Within DFT-PBE, ordered Ba0.5Sr0.5RuO3 (#123) is found to have a cell volume per atom of 12.8 Å³ per atom. HfNb3O8 (#47) was studied in SevenNet-l3i5 (machine-learned potential), where its cell volume per atom equals 12.4 Å³ per atom. Within PET-MAD-S 1.6 (machine-learned potential), Mg4SiGe (R-3m) (-0.8% biaxial strain in the (0001) plane) is found to have a cell volume per atom of 21.0 Å³ per atom. Experiment gives CoPt (P4/mmm) at ambient pressure a volume of 13.34 Å³/atom (diffraction). Within PET-OMat-S (machine-learned potential), Bh CoPt (at p = 2 GPa) is found to have a cell volume per atom of 13.4 Å³ per atom. ordered Ga0.25Al0.75P0.25Sb0.5As0.25 (#6) was studied in r²SCAN+D3(BJ)-ATM, where its cell volume per atom equals 24.9 Å³ per atom. In experiments on SnO2 (P42/mnm), the volume is 11.92 Å³/atom (diffraction). Within DFT (r2SCAN), SnO2 (Fd-3m) is found to have a cell volume per atom of 28.5 Å³ per atom. Within DFT (r2SCAN), Cd3SSe2 (Cm) (-1.5% uniaxial strain along [001]) is found to have a cell volume per atom of 27.6 Å³ per atom. Within SevenNet-l3i5 (machine-learned potential), ordered Ge0.5Si0.5O2 (#5) (ε_biax = +1.5% in the (001) plane) is found to have a cell volume per atom of 16.7 Å³ per atom. Al3AsSb2 (Imm2) was studied in PET-MAD-S 1.6 (machine-learned potential), where its cell volume per atom equals 27.2 Å³ per atom. Within DFT-PBE, CoCu2Al2 (#160) (ε_biax = +2% in the (0001) plane) is found to have a cell volume per atom of 13.5 Å³ per atom. Experiment gives unstrained Na2BaMgP2O8 (P-3) a volume of 12.17 Å³/atom (diffraction). Within PET-MAD-S 1.6 (machine-learned potential), Na2BaMgP2O8 (#147) (ε_biax = -0.75% in the (0001) plane) is found to have a cell volume per atom of 12.0 Å³ per atom. Within PET-MAD-S 1.6+D3(BJ) (machine-learned potential), YInN2 (#8) (ε_biax = +3.6% in the (010) plane) is found to have a cell volume per atom of 14.1 Å³ per atom. ordered In0.75Ga0.25P (#156) (+2% [1-100] uniaxial strain) was studied in SevenNet-0 (machine-learned potential), where its cell volume per atom equals 25.2 Å³ per atom. When Si3N4 (P63/m) at ambient pressure is measured, the volume is 10.39 Å³/atom (150 K, diffraction). willemite-II Si3N4 (I-43d) (at 6 GPa) was studied in vdW-DF-cx, where its cell volume per atom equals 9.5 Å³ per atom. Experimentally, ZnSO4 (Pnma) has a volume of 11.55 Å³/atom (diffraction). ZnSO4 (F-43m) was studied in DFT-PBEsol, where its cell volume per atom equals 19.8 Å³ per atom. InSc2N3 (P-3m1) was studied in DFT-PBE, where its cell volume per atom equals 11.9 Å³ per atom. PbTiO2S (P4/mmm) was studied in RPBE, where its cell volume per atom equals 16.2 Å³ per atom. Ga5AlAs6 (#146) (ε_biax = +3.6% in the (0001) plane) was studied in GFN1-xTB (tight binding), where its cell volume per atom equals 25.0 Å³ per atom. In the lab, AlN (P63mc) shows a volume of 10.43 Å³/atom (diffraction). AlN (#216) was studied in rSCAN, where its cell volume per atom equals 10.4 Å³ per atom. Mg2CuZnO4 (R3m) was studied in WC, where its cell volume per atom equals 9.5 Å³ per atom. Nb2CoCuSn2 (#156) (+4.5% [1-100] uniaxial strain) was studied in PET-OMat-S (machine-learned potential), where its cell volume per atom equals 16.9 Å³ per atom. Within DFT (r2SCAN), ordered BaZr0.5Hf0.5O3 (#225) is found to have a cell volume per atom of 14.7 Å³ per atom. CoNiSi (#216) was studied in DFT-PBE, where its cell volume per atom equals 12.9 Å³ per atom. Measurements on Bi (R-3m) find a volume of 35.07 Å³/atom (78 K, diffraction). Bi (#194) was studied in DFT (LDA), where its cell volume per atom equals 29.2 Å³ per atom.